[mBEEF] SrWS₄ [#88]: ΔHf = -1.09 eV per atom
[LDA] BaIr2Ni [R-3m]: atomic volume = 22.1 Å^3/atom
[r²SCAN] HfTiNbC3 [I4mm]: atomic volume = 11.3 Å^3/atom
[PBEsol] RuAsSe [#14]: atomic volume = 17.3 Å^3/atom
[WC] La₃MoO₆ [#148] (remark: not the ground state): maximum spin magnetic moment on a single atom = 2.352 μB
[mTASK] Ba₂CdO₃ [#71] (remark: doubtful): orientationally averaged effective hole mass (harmonic average) = 0.982 m_0
[Stillinger-Weber (force field)] Cd5HgSe6 [P3m1]: atomic volume = 27.8 Å^3/atom
[r²SCAN+D4] Zn₂AlIn₃O₈ [#166]: calculated bandgap = 2.35 eV
[HSE12] wurtzite InSb [P63mc], +4.5% shear strain between [0001] and [1-100]: calculated bandgap = 0.53 eV [experiment: unstrained InSb (ZnS type, F-43m): band gap = 0.17 eV (298 K)]
[r²SCAN] KCuCl₂ [#166], +1% biaxial strain in the (0001) plane (remark: without LO-TO splitting): ω_max(Γ) = 410 cm^-1
[MS0] CsCu₃SSe [#156]: orientationally averaged effective hole mass (harmonic average) = 0.608 m_0
[HSE06] BaPd₂P₂ [#139]: calculated bandgap = 0.00 eV
[PBEsol] ordered In₀.₇₅Ga₀.₂₅Te [#63]: lowest optical phonon frequency at Γ (imaginary shown as negative) = -50.99 cm^-1
[r²SCAN] CaPdGa₂Ge [#107]: ρ(300 K) = 17.6 μΩ·cm
[r²SCAN+rVV10] Ca₂NiN₂ [#139]: ΔHf = -0.89 eV per atom
[r²SCAN] SrRu2O6 [P-31m] (remark: without LO-TO splitting): ω_max(Γ) = 669 cm^-1 [experiment: highest zone-centre phonon = 632.5 cm⁻¹ (layered hexagonal, Ru honeycomb, powder, 300 K, polarized Raman)]
[r²SCAN+D3(BJ)+SOC] Cu2TlAlS3Se [P1]: ΔHf = -0.63 eV per atom
[r²SCAN] InAlO₃ [#148]: atomic volume = 10.5 Å^3/atom
[PBEsol] Na₂AgI₃ [#71]: CBM effective mass = 0.24 m_0
[PBEsol] CaNi₄S₄O₄ [#12]: average distance from O to its 3 nearest neighbors = 1.882 Å, average distance from S to its 3 nearest neighbors = 2.228 Å
[PET-OMAD-S (machine-learned potential)] Ca₄PbTe₅ [#139], +5.4% shear strain between [100] and [001]: strain energy = 4.517 meV per atom, τ_shear = 0.840 GPa
[BEEF-vdW] SnSe [#166] (remark: doubtful: it relaxed to a cell whose proportions differ from the given one's by over 8%; without LO-TO splitting): ω_max(Γ) = 198 cm^-1
[BEEF-vdW] Cu2HgSnS4 [I-42m], +1.5% biaxial strain in the (001) plane: strain energy = 1.727 meV per atom, avg. in-plane stress (+ = tension) = 0.861 GPa
[HSE06] HfTiS₂Se₂ [#156]: calculated smallest direct gap = 0.904 eV
[HISS] NbWCN [#38]: atomic volume = 10.4 Å^3/atom
[SCAN+rVV10] NbRh2Zn [I4/mmm]: DOS within ~0.2 eV of EF = 0.326 states/eV per atom, average band velocity magnitude at EF = 6.334 10⁵ m/s
[r²SCAN] Al₂CO [#115], -2% biaxial strain in the (001) plane: lattice parameter along the a axis = 3.207 Å, lattice parameter c = 4.247 Å, theoretical density = 3.116 g/cm3, average nearest-neighbour interatomic distance = 1.910 Å, shortest O nearest-neighbour distance = 1.952 Å, first-shell O bond distance (max.) = 1.952 Å [experiment: unstrained Al2CO (wurtzite, P63mc): density = 3.09 g/cm³ (X-ray density)]
[PET-OMAD-S (machine-learned potential)] ordered AlAs₀.₅Sb₀.₅ [#115]: C44 = 42.55 GPa, Voigt-Reuss-Hill Poisson ratio ν_VRH = 0.263, hardness (Vickers, empirical estimate) = 4.922 GPa, longitudinal wave velocity of the polycrystalline aggregate = 5.020 km s⁻¹, isotropic aggregate VS = 2.849 km s⁻¹, Debye temperature from elastic constants = 318.7 K
[r²SCAN+D3(BJ)-ATM] Cs₂RbIrH₆ [#225]: ΔHf = -0.47 eV per atom
[HSE06+D3(BJ)] ZrPb₂S₅Se [#156], on the lattice of ZrSn2S5Se: lowest optical phonon frequency at Γ (imaginary shown as negative) = 22.74 cm^-1
[MACE-MPA-0 (machine-learned potential)] GaScIn2N4 [Cmmm]: ΔHf = -0.30 eV per atom
[PBEsol] Sn6Si5Ge [Cm] (remark: doubtful: it relaxed to a cell whose proportions differ from the given one's by over 8%): incompressibility = 60 GPa